HSE06@PBE predicts that cotunnite-type ZrO2 [Pnma] has a calculated direct band gap of 4.776 eV. Measurements on ZrO2 (monoclinic, P21/c) find a smallest direct gap of 5.3 eV (electron energy loss spectroscopy).
DFT (PBE) gives PbZrO3 [P4mm] (+1.5% biaxial strain parallel to (100)) a calculated direct band gap of 2.735 eV.
r2SCAN meta-GGA gives ordered BaZr0.5Ti0.5O3 [Fm-3m] (at 10 gigapascals) a calculated direct band gap of 2.967 eV.
PBE0 gives Cs2PbSnBr6 [P4/mmm] (+2.4% biaxial strain parallel to (110)) a calculated direct band gap of 2.502 eV.
DFT-LDA predicts that InGaAlN3 [P3m1] has a calculated direct band gap of 0.843 eV.
PBE0 gives wurtzite CdS a calculated direct band gap of 2.866 eV. Measurements on CdS (P63mc) find a band gap of 2.4 eV (bulk).
B3LYP predicts that ordered Si0.5Ge0.5 [P21/m] has a calculated direct band gap of 1.943 eV.
GW (G0W0@PBE) predicts that SnSi2 [I-4m2] has a calculated direct band gap of 0.721 eV.
GW (G0W0@PBE) predicts that Ba2SnTiO6 [Fm-3m] has a calculated direct band gap of 4.231 eV.
DFT-LDA predicts that ordered Hf0.25Zr0.75O2 [P-42m] (+2% biaxial strain parallel to (001)) has a calculated direct band gap of 3.727 eV.
DFT (PBE) predicts that cubic BaCl2 has a calculated direct band gap of 5.635 eV.
HSE06@PBE predicts that Ge2Sb2Se5 [P-3m1] has a calculated direct band gap of 0.452 eV.
DFT (PBE) gives a two-dimensional (2D) nanosheet of MoS2 (in-plane strain: +0.8%, biaxial) a calculated direct band gap of 1.617 eV.
PBE+D3(BJ) gives a two-dimensional (2D) nanosheet of As2S3 a calculated direct band gap of 2.183 eV.
GLLB-SC predicts that ZrGeSi2O8 [P3] (at 2 gigapascals) has a calculated direct band gap of 8.513 eV.
DFT-LDA gives W4Se5Te3 [P3m1] (-1% uniaxial strain along [1-100]) a calculated direct band gap of 1.036 eV.
GW (G0W0@PBE) predicts that MgCl2 [Cmcm] has a calculated direct band gap of 6.775 eV. Experimentally, MgCl2 (R-3m) has a band gap of 9.2 eV.
DFT (PBE) predicts that WMoO6 [P4/n] has a calculated direct band gap of 0.535 eV.
B3LYP predicts that ordered Sn0.5Ge0.5S0.25Se0.75 [Pm] ([001], [100] shear strain component = +1.5%) has a calculated direct band gap of 2.032 eV.
DFT (PBEsol) predicts that zinc-blende GaAs [F-43m] has a calculated direct band gap of 0.414 eV. When GaAs (F-43m) is measured, the band gap is 1.42 eV (cubic, direct).
r2SCAN meta-GGA gives Ba2HfPbO6 [P4/mmm] a calculated direct band gap of 1.199 eV.
HSE06@PBE gives SnGeSi6 [P-42m] a calculated direct band gap of 0.664 eV.
DFT (PBEsol) gives ordered Ba0.5Ca0.5SnO3 [Amm2] a calculated direct band gap of 1.861 eV.
HSE06 hybrid DFT predicts that ZnSn3O4 [P4mm] has a calculated direct band gap of 1.853 eV.
vdW-DF-cx gives CaAl2SnO6 [R32] (at 15 gigapascals) a calculated direct band gap of 1.406 eV.
PBEsol0 predicts that LiInO2 [P-6m2] has a calculated direct band gap of 2.937 eV.
HSE06@PBE predicts that HfS2 [I41/amd] has a calculated direct band gap of 2.093 eV.
HSE06@PBE predicts that sphalerite ZnSe has a calculated direct band gap of 2.370 eV. Experiment gives it a band gap of 2.82 eV (zincblende, 0 K).
DFT (PBE) predicts that ordered Si0.5Ge0.5O2 [Cmmm] (lattice fixed to that of SiSnO4) has a calculated direct band gap of 0.469 eV.
PBE0 predicts that Cu2InGaTe4 [I-4] (+3% uniaxial strain along [001], other dimensions held) has a calculated direct band gap of 1.580 eV. In experiments on Cu2InGaTe4 (alloy, I-42d), the band gap is 1.27 eV (film, optical absorption).
HSE06@PBE predicts that Ga6TeSe2S3 [Cm] has a calculated direct band gap of 1.684 eV.
B3LYP gives alpha-V2O5 a calculated direct band gap of 3.839 eV. In experiments on it, the smallest direct gap is 2.3 eV (powder, diffuse reflectance).